[DFT (PBEsol)] Cu7Ag (P-6m2), under biaxial strain of -1.5% in the (10-10) plane: cell volume per atom = 11.9 A^3/atom
[HSE06 hybrid DFT] Sr2Pt6Si (C2/m): cell volume per atom = 18.5 A^3/atom
[DFT (PBEsol)] Ag7Al (Fmmm): cell volume per atom = 16.5 A^3/atom
[HSE06 hybrid DFT] rhombohedral In2O3: cell volume per atom = 12.7 A^3/atom; vs expt.: volume = 12.61 Å³/atom (diffraction)
[r²SCAN+rVV10] Sc4GaC2Pb (P-6m2): cell volume per atom = 17.8 A^3/atom
[PET-OMat-S (machine-learned potential)] TaNb2Co2Al7 (Cm), -0.75% axial strain in the [010] direction: cell volume per atom = 15.1 A^3/atom
[r2SCAN meta-GGA] TiNiGe (P-62m), under biaxial strain of -1.6% in the (10-10) plane: cell volume per atom = 13.5 A^3/atom
[MACE-MPA-0 (machine-learned potential)] NbW2CN2 (Amm2), -3% axial strain in the [100] direction: cell volume per atom = 10.2 A^3/atom
[r²SCAN+D3(BJ)] Ca2PbCl6 (P-31m), under biaxial strain of -1.5% in the (0001) plane: cell volume per atom = 28.3 A^3/atom
[PET-OMat-S+D3(BJ) (machine-learned potential)] C8H6N2S6 (P2_1/c), at 1 GPa: cell volume per atom = 12.2 A^3/atom; vs expt.: C8H6N2S6 (P21/c) at ambient pressure: volume = 13.60 Å³/atom (150 K, diffraction)
[r2SCAN meta-GGA] orthorhombic URe2, under biaxial strain of +2% in the (001) plane: cell volume per atom = 18.2 A^3/atom; vs expt.: unstrained URe2 (Cmcm): volume = 18.12 Å³/atom (diffraction)
[GFN1-xTB (tight binding)] ordered AlP0.75As0.25 (R3m): cell volume per atom = 21.5 A^3/atom
[DFT (PBEsol)] β-MnO2 (P4_2/mnm), under biaxial strain of +0.75% in the (001) plane: cell volume per atom = 9.1 A^3/atom; vs expt.: unstrained MnO2 (P42/mnm): volume = 9.25 Å³/atom (diffraction)
[r²SCAN+D3(BJ)] In7GaSe4S4 (P3m1), under biaxial strain of +3% in the (0001) plane: cell volume per atom = 28.4 A^3/atom
[HSE06 hybrid DFT] Zr2CoAs2 (P6_3/mmc): cell volume per atom = 17.3 A^3/atom
[r2SCAN meta-GGA] Ga7NAs6 (R3m): cell volume per atom = 21.1 A^3/atom